First-principles data

LDA predicts that Cd7S5Te2 (R3m) has a calculated E$_g$ of 0.00 eV.
PBEsol0+SOC predicts that YSc$_3$O$_6$ (R$\bar{3}$) has a calculated E$_g$ of 6.62 eV.
HSE06 predicts that ilmenite-type zinc tin trioxide (R$\bar{3}$) (+2.4% uniaxial strain along [0001]) has a calculated E$_g$ of 3.38 eV. In experiments on unstrained ZnSnO3 (R-3), the optical gap is 3.7 eV (at an unstated temperature, by optical absorption).
HSE06 gives delafossite silver aluminium oxide (R$\bar{3}$m) (+1.5% biaxial strain in the (10-10) plane, other dimensions held) a calculated E$_g$ of 2.65 eV. In the lab, unstrained AgAlO2 (3-layer polytype, R-3m) shows a band gap of 3.2 eV (powder, diffuse reflectance).